Computed values

Formula, Symmetry, Case, experiment, Theory, Remark, Result
CdAlSbS, Pmn21, "temperature: 300, bands: hse06, carriers: holes, doping: 19", -, phonons at Γ and the response to a field (r2SCAN+rVV10), -, static relative permittivity supplied to AMSET 10.8; effective polar optical phonon energy 32 meV
Mn3P, I-4, -, -, DFT (r2SCAN), -, magnetic moment 0.00 μB per atom
LuYO2(O2), Cm, start: r²SCAN, -, G0W0 from r2SCAN, -, "min. Eg^dir (G0W0, r2SCAN start) 6.64 eV; Eg,dir − Eg (G0W0 on r2SCAN) 0.28 eV"
Pt₅ZnAl₂(311) surface, Cmmm, -, -, DFT (r2SCAN), -, electron work function 4.90 eV
BaAuSn3, I4mm, -, -, DFT (r2SCAN), -, ΔHf -0.56 eV/atom
GdScO3, Pnma, (021) surface, -, DFT (r2SCAN), -, γ_surf 1.62 J m-2
Sc₃SbTe₃, P2₁/m, -, -, r2SCAN+rVV10, -, crystallographic density Dx 5.29 g cm⁻³; energy relative to the most stable decomposition products 39 meV per atom; cohesion energy 4.59 eV/atom; D(EF) 0.08 per eV per atom
SrTiN₂, P4/nmm, -, "band gap 1.63 eV (polycrystal, optical absorption edge)", hybrid DFT (HSE06), -, calculated VBM–CBM gap 1.94 eV
ordered PbZr₀.₅Ti₀.₅O₃, R3, -, -, DD-r2SCANH with spin-orbit coupling, -, Eg^dir − Eg (DD-r2SCANH) 0.00 eV
Zr₃RhO, Cmcm, -, -, DFT (r2SCAN), -, rigidity modulus 75 GPa; elastic modulus (E) 196 GPa
MnTe, F-43m, (100) surface, -, DFT (r2SCAN), -, γ_surf 0.42 J m-2
Ho₂HgPb₃, Amm2, -, -, DFT (r2SCAN), 4f moments left out, magnetic moment 0.00 μB per atom
chalcopyrite MgSnAs2, I-42d, -, -, QSGW, -, smallest direct gap from quasiparticle self-consistent GW 1.69 eV
β-Ga₂Se₃, -, -, -, "at 0 K, r2SCAN", -, largest clamped electro-optic coefficient 8.13 pm/V; max. n³r^S/ε (ε parallel to the field) 13.41 pm/V; constant-strain EO figure of merit n³r in the most favorable direction 155.3 pm/V
Hf₃OsCu₂, P-3m1, -, -, DFT (r2SCAN), -, compression modulus 165 GPa
Ag₂ZnSiTe₄, I-4, -, -, DFT (r2SCAN), -, magnetic moment 0.00 μB per atom
Ta₃Ru₄Cu, Pmmm, -, -, revTPSS, -, magnetic moment 0.00 μB per atom
BaBi₂O₆, P-31m, -, -, Boltzmann equation in r2SCAN, -, "fraction of the phonon thermal conductivity carried by interband tunneling at 300 K (r2SCAN BTE) 3.36 %; κph anisotropy ratio (max/min, 300 K, r2SCAN-BTE) 1.89; 300 K lattice thermal conductivity (LTC) in the lowest-κ direction from r2SCAN Boltzmann transport calculations 2.61 W/(m·K); ⟨Γ/ω⟩ (phonon BTE, r2SCAN, 300 K) 1.48 %; average κL (r2SCAN, 300 K) 4.17 W/(m·K)"
Na₂PdP(110) surface, Cmcm, -, -, DFT-PBEsol, -, electron work function 2.66 eV
Ag₃SbS₄, Pmn2₁, -, -, the Wannier-Mott model (on r2SCAN's masses and permittivity), by the Wannier-Mott model, calculated exciton binding energy Eb accounted for in the optical band gap 0.02 eV
TaMn, Pm-3m, "(110) surface, no spin", -, DFT (r2SCAN), -, γ_surf 3.32 J m-2
YCu₆O₈I, Fm-3m, "gap: HSE06, wavelength: 193, period: 100, width: 30, height: 100", -, "r2SCAN, with independent particles", -, "Re(ñ) of the film at 193 nm 2.23; k (film, λ = 193 nm) 1.15"
Li₂MgCl₄, Imma, -, -, DFT (r2SCAN), -, "lattice contribution to the thermal conductivity at 300 K, maximized over direction (Boltzmann equation, r2SCAN functional) 3.08 W/(m·K)"
Sc₂NiGaGe₅, Amm2, -, -, r2SCAN with the coupling to phonons, -, "linear specific heat coefficient γel (r2SCAN, incl. any SOC correction) 10.80 mJ/(mol K²)"